Ni3Fe (R-3m); PBE; density of electronic states g(E) within roughly 0.2 eV on either side of the Fermi level 1.179 states/eV per atom; mean Fermi speed 2.757 10⁵ m/s; spin polarization near E_F -66.79 %; highest spin magnetic moment among all atomic sites 2.466 μ_B; vs measured: Ni3Fe (Cu3Au type, Pm-3m): ordered moment = 2.99 μB (for Fe, ordered state)
GaS (Fm-3m); r²SCAN+D4; density of electronic states g(E) within roughly 0.2 eV on either side of the Fermi level 0.397 states/eV per atom; mean Fermi speed 8.909 10⁵ m/s; energy relative to the R-3m phase 319.1 meV per atom
fcc copper; optB86b-vdW; density of electronic states g(E) within roughly 0.2 eV on either side of the Fermi level 0.296 states/eV per atom; mean Fermi speed 11.08 10⁵ m/s; Voigt–Reuss–Hill shear modulus 53.38 GPa; modulus of elasticity (Hill average) 143.2 GPa; stiffness matrix element C11 187.4 GPa; stiffness matrix element C12 132.4 GPa; vs measured: shear modulus = 48.3 GPa (fcc), Young's modulus = 124 GPa (fcc), C11 = 170 GPa (fcc, single crystal, listed beside 0 K calculations), C12 = 122.1 GPa (fcc)
Nb2HfN3 (P-3m1, no. 164); PBEsol; density of electronic states g(E) within roughly 0.2 eV on either side of the Fermi level 0.403 states/eV per atom
OsK2Cl3Br3 (Fmm2, no. 42); r2SCAN; density of electronic states g(E) within roughly 0.2 eV on either side of the Fermi level 0.338 states/eV per atom; spin polarization near E_F -99.93 %; highest spin magnetic moment among all atomic sites 1.534 μ_B
cubic Laves phase Zn2Mg, -3% (001) biaxial strain; r2SCAN; density of electronic states g(E) within roughly 0.2 eV on either side of the Fermi level 0.224 states/eV per atom; mean biaxial stress (tension positive) -4.780 GPa
IrTiSi2 (P21/m, no. 11), ε_[001] = +2.25%, uniaxial; PBE; density of electronic states g(E) within roughly 0.2 eV on either side of the Fermi level 0.581 states/eV per atom
Ba2AlPSe6 (P4/mmm), on the lattice of Ba2AlVSe6; PBE; density of electronic states g(E) within roughly 0.2 eV on either side of the Fermi level 0.589 states/eV per atom
NiNbSi4 (F222, no. 22); SCAN; density of electronic states g(E) within roughly 0.2 eV on either side of the Fermi level 0.664 states/eV per atom
NbSnS4, sheet; WC; density of electronic states g(E) within roughly 0.2 eV on either side of the Fermi level 0.483 states/eV per atom
ZnCuSe2 (R3m, no. 160), (0001) biaxial strain, ε_∥ = +2%, ε_⊥ = 0; r2SCAN; density of electronic states g(E) within roughly 0.2 eV on either side of the Fermi level 0.523 states/eV per atom; mean Fermi speed 4.254 10⁵ m/s; energy difference ΔE with respect to the unstrained lattice 8.345 meV per atom; mean biaxial stress (tension positive) 2.995 GPa
Cd2Mg2S3Te (Pmmm), at 8 GPa; LDA; density of electronic states g(E) within roughly 0.2 eV on either side of the Fermi level 0.088 states/eV per atom
iron platinum (Pm-3m, no. 221); revPBE (remark: not the ground state); density of electronic states g(E) within roughly 0.2 eV on either side of the Fermi level 1.294 states/eV per atom; mean Fermi speed 3.291 10⁵ m/s; spin polarization near E_F -79.73 %; highest spin magnetic moment among all atomic sites 3.030 μ_B; vs measured: FePt (P4/mmm): ordered moment = 2.8 μB (for Fe, by neutron diffraction, on a bulk sample)
zinc germanium diarsenide (R3m, no. 160); PBE; density of electronic states g(E) within roughly 0.2 eV on either side of the Fermi level 0.172 states/eV per atom; mean Fermi speed 4.424 10⁵ m/s; energy relative to the I-42d phase 57.74 meV per atom
BiCu (R-3m, no. 166); PBEsol; density of electronic states g(E) within roughly 0.2 eV on either side of the Fermi level 0.455 states/eV per atom; mean Fermi speed 12.02 10⁵ m/s
Ni2BaAs2 (C2/m, no. 12), (001) biaxial strain, ε_∥ = +1.6%, ε_⊥ = 0; PBE+SOC; density of electronic states g(E) within roughly 0.2 eV on either side of the Fermi level 0.696 states/eV per atom
PtPdFeMn (Pmm2, no. 25), same cell size and shape as MnFePdNi; WC; density of electronic states g(E) within roughly 0.2 eV on either side of the Fermi level 1.132 states/eV per atom; mean Fermi speed 2.726 10⁵ m/s; spin polarization near E_F 4.68 %; highest spin magnetic moment among all atomic sites 3.095 μ_B
tungsten disulphide (R-3m, no. 166); LDA; density of electronic states g(E) within roughly 0.2 eV on either side of the Fermi level 0.345 states/eV per atom; mean Fermi speed 4.521 10⁵ m/s
WNbS4 (P-6m2, no. 187); r2SCAN; density of electronic states g(E) within roughly 0.2 eV on either side of the Fermi level 0.422 states/eV per atom
SiIn (P63mc); PBE; density of electronic states g(E) within roughly 0.2 eV on either side of the Fermi level 0.528 states/eV per atom; mean Fermi speed 6.931 10⁵ m/s
WNbS2Te2 (P-6m2, no. 187); LDA; density of electronic states g(E) within roughly 0.2 eV on either side of the Fermi level 0.763 states/eV per atom
lanthanum vanadium trioxide (Imma, no. 74); PBE; density of electronic states g(E) within roughly 0.2 eV on either side of the Fermi level 0.550 states/eV per atom; spin polarization near E_F 98.85 %; highest spin magnetic moment among all atomic sites 1.736 μ_B; vs measured: LaVO3 (phase not stated): ordered moment = 1.3 μB (for V, C-type antiferromagnetic phase, approximate)
hcp platinum (P63/mmc, no. 194); PBEsol (remark: doubtful); density of electronic states g(E) within roughly 0.2 eV on either side of the Fermi level 1.891 states/eV per atom
rock-salt tin monocarbide; PBEsol; density of electronic states g(E) within roughly 0.2 eV on either side of the Fermi level 0.416 states/eV per atom; mean Fermi speed 6.644 10⁵ m/s; Voigt–Reuss–Hill shear modulus 108.7 GPa; modulus of elasticity (Hill average) 262.9 GPa; stiffness matrix element C11 269.6 GPa; stiffness matrix element C12 91.17 GPa